Calculated properties

| Crystal | Symmetry | System | Theory | Remark | Mean atomic volume [Å3/atom] | measured |
|---|---|---|---|---|---|---|
| In2Al4Sb3As3 | P3m1 | - | N12 | - | 27.2 | - |
| ordered Sr₀.₅Ca₀.₅As | P6̄m2 | - | PET-MAD-S 1.6+D3(BJ) (machine-learned potential) | - | 28.2 | - |
| CGeSn₆ | P3m1 | - | HSE | - | 28.4 | - |
| ordered Ge₀.₅Si₂.₅C | Pmm2 | +3.6% axial strain in the [100] direction | GGA-PBEsol | doubtful: it relaxed to a cell whose proportions differ from the given one's by over 8% | 14.9 | - |
| ordered Sn₀.₉Si₀.₁ | R3m | (0001) biaxial strain, ε = +2% | r²SCAN | - | 34.7 | - |
| Z-phase CrNTa | - | (100) biaxial strain, ε = +1% | GGA-PBEsol | - | 11.0 | - |
| In2AsP | Cm | - | r²SCAN | - | 27.1 | - |
| h-magnesium monoxide | - | pressure: 4 GPa | PBEsol+D3 | - | 10.6 | MgO (Fm-3m) at ambient pressure: volume = 9.35 Å³/atom (300 K, diffraction) |
| NaScBi2O6 | R3 | -1.5% biaxial strain in the (0001) plane | MACE-MPA-0 (machine-learned potential) | - | 14.3 | - |
| ordered Na₀.₅Li₁.₅BeS₂ | Cm | pressure: 2 GPa | PET-OMAD-S (machine-learned potential) | - | 14.8 | - |
| Li2Sc2Se3Te | C2 | - | DFT-LDA | - | 26.3 | - |
| Cs₄IrO₄ | C2/m | - | GGA-PBEsol | - | 24.0 | - |
| Hf₂Se₄Te₂Zr | P3m1 | - | r2SCAN+D3(BJ) | - | 27.1 | - |
| Ag₂GaSScSe₃ | P1 | - | PET-OMAD-S (machine-learned potential) | - | 24.5 | - |
| disodium selenide (Na₂Se) | Fdd2 | - | PET-OMat-S (machine-learned potential) | - | 25.9 | Na2Se (Fm-3m): volume = 26.31 Å³/atom (diffraction) |
| NbS₃Se₃Sn₂ | P3m1 | pressure: 2 GPa | DFT-LDA | - | 20.8 | - |
| Na2MgZnSb2 | P-4m2 | - | BLYP+D3 | - | 26.2 | - |
| NbRu2Al | Fm-3m | +0.5% uniaxial strain along [111] | HSE | - | 14.4 | unstrained NbRu2Al (Fm-3m): volume = 14.43 Å³/atom (diffraction) |
| Mo2SSeTe2 | R3m | -1.2% biaxial strain in the (0001) plane | r2SCAN+rVV10 | - | 21.8 | - |
| Y3Sb2Te | P-3m1 | - | GGA-PBEsol | - | 28.5 | - |
| Pt₈Ti | I4/mmm | - | HISS | - | 14.9 | volume = 14.96 Å³/atom (diffraction) |
| L12 Ni3Ge | Pm-3m | - | vdW-DF-cx | - | 11.1 | - |
| NiPdTi₄ | P4/mmm | - | r2SCAN+rVV10 | - | 15.1 | - |
| InNi₂PdSb | P3m1 | pressure: 7.5 GPa | GGA-PBEsol | - | 15.3 | - |
| TiAl3-type InPd₃ | I4/mmm | - | rev-vdW-DF2 | - | 16.3 | - |
| B2 RuV | Pm3̄m | +1.5% axial strain in the [111] direction | optB88-vdW | - | 13.7 | unstrained RuV (Pm-3m): volume = 13.50 Å³/atom (diffraction) |
| ordered LiIn₀.₅Ga₀.₅Te₂ | I4̄ | - | PET-OMat-S (machine-learned potential) | - | 32.5 | - |
| iron diboride (FeB₂) | Pnma | pressure: 20 GPa | PET-OMAD-S (machine-learned potential) | - | 6.6 | FeB2 (P6/mmm) at ambient pressure: volume = 8.12 Å³/atom (diffraction) |
| ordered AlP₀.₅As₀.₅ | R3m | - | GGA-PBEsol | - | 21.6 | - |
| Cu₂Ge₂Zr | I4/mmm | - | OFR2 | - | 15.2 | - |
| Y2Ag2Sn | P2/m | - | GGA-PBEsol | - | 22.8 | - |
| Al₄AsNP₂ | Pmm2 | +1% axial strain in the [001] direction | GFN1-xTB (tight binding) | - | 19.0 | - |